Simulation summary

Calculations on orthorhombic GeSi (Pmna) ([100]–[010] shear strain: +3%) with MACE-MPA-0 (machine-learned potential) yield a lowest optical phonon at the zone centre (negative if imaginary) of 87.19 cm⁻¹.
Calculations on tetragonal InN2Y (P4/nmm) with AM05 (remark: doubtful: it includes the strain energy of another functional's geometry) yield a formation energy of -0.9 eV/atom.
Calculations on monoclinic AlN4Sc2Y (C2/m) with PET-MAD-S 1.6 (machine-learned potential) yield a bulk modulus of 183 GPa.
With EAM (force field), we obtain for tetragonal Co3Fe2Ni3 (P4mm) (biaxial ε∥ = +4.5%, (110) plane) an energy relative to the unstrained cell of 38.13 meV/atom and a mean in-plane stress, positive in tension of 11.10 GPa.
Calculations on orthorhombic O2OsS2Sr2 (Imm2) with vdW-DF-C09 yield a volume of 18 Å³/atom.
With DFT-PBEsol, we obtain for BaMnPb2 (I4/mmm) a net magnetic moment of 0.0 μB/atom.
Calculations on rhombohedral Ge2SiSn (R3m) with PET-OMat-S (machine-learned potential) yield a volume of 26 Å³/atom.
When In5P2As3 (alloy, F-43m) is measured, the band gap is 0.79 eV (film, 77 K, photoluminescence). With DFT-HSE06, we obtain for In5P2As3 (Imm2) a calculated smallest direct gap of 0.707 eV.